First-principles data

Compound & Space group & System & measured & Theory & Remark & Magnetization M [μB/atom] \\
\hline
CuAlF6 & R-3 & - & - & r2SCAN meta-GGA & - & 0.25 \\
Heusler MnCo2Si & Fm-3m & - & saturation moment per atom = 1.24 μB (bulk) & DFT-LDA & - & 1.25 \\
NdIrSi3 & I4mm & on the lattice of NdCoSi3 & - & r2SCAN meta-GGA & - & 0.62 \\
WCo3 & I4/mmm & - & - & DFT-LDA & - & 0.26 \\
TaNb5Fe2 & I4/mmm & - & - & MS-PBEl & - & 0.18 \\
Fe2Pt3Mn & C2/m & - & - & r²SCAN+rVV10 & not the ground state & 1.92 \\
copper(II) metasilicate (CuSiO3) & Pmma & +1% (001) biaxial strain & - & rVV10 & not the ground state & 0.20 \\
Nb5Fe & P4/mmm & - & - & HSEsol & - & 0.10 \\
Ta2NbCo6Ga3 & Immm & - & - & DFT (PBEsol) & - & 0.49 \\
Co2FeSn & P4/mmm & - & Co2FeSn (Fm-3m): saturation moment per atom = 1.295 μB (film, 5 K, magnetometry) & r²SCAN+rVV10 & - & 1.48 \\
TaAuPtNi & I-4m2 & with the lattice vectors of TaIrPtNi & - & r2SCAN meta-GGA & - & 0.00 \\
Co2AlGe & P4/mmm & on the lattice of Co2AlSi & - & r2SCAN meta-GGA & - & 0.32 \\
CoGa & P213 & - & - & PBEsol+SOC & - & 0.21 \\
VNi2Si2 & I4/mmm & - & - & r2SCAN meta-GGA & - & 0.22 \\
MoCo2 & Fd-3m & - & - & HSE06 hybrid DFT & - & 1.49 \\
Ni4MnGe3 & Im-3m & - & - & optB86b-vdW & not the ground state & 0.48 \\
TiMnPt2 & I4/mmm & - & - & DFT (PBEsol) & - & 0.81 \\
Mn3Fe5 & R32 & - & - & DFT (PBEsol) & doubtful: the cell isn't fully relaxed & 0.84 \\
ZrCo2Sb2 & I4/mmm & - & - & r²SCAN+rVV10 & - & 0.29 \\
Mn2FeGa & F-43m & -3% biaxial strain in the (001) plane, other dimensions held & unstrained Mn2FeGa (tetragonal Heusler (D0_22-type), I4/mmm): saturation moment per atom = 0.1775 μB (5 K, magnetometry) & revTPSS & doubtful & 0.26 \\
NiCrF6 & R-3 & - & - & MGGAC & - & 0.00 \\
FeAu7 & Fm-3m & - & - & PBEsol+SOC & not the ground state & 0.39 \\
WV2S2Se4 & Cm & - & - & r2SCAN meta-GGA & - & 0.19 \\
Co2B & I4/mcm & at 8 GPa & Co2B (I4/mcm) at ambient pressure: saturation moment per atom = 0.507 μB (printed per 3d atom) & DFT-LDA & - & 0.45 \\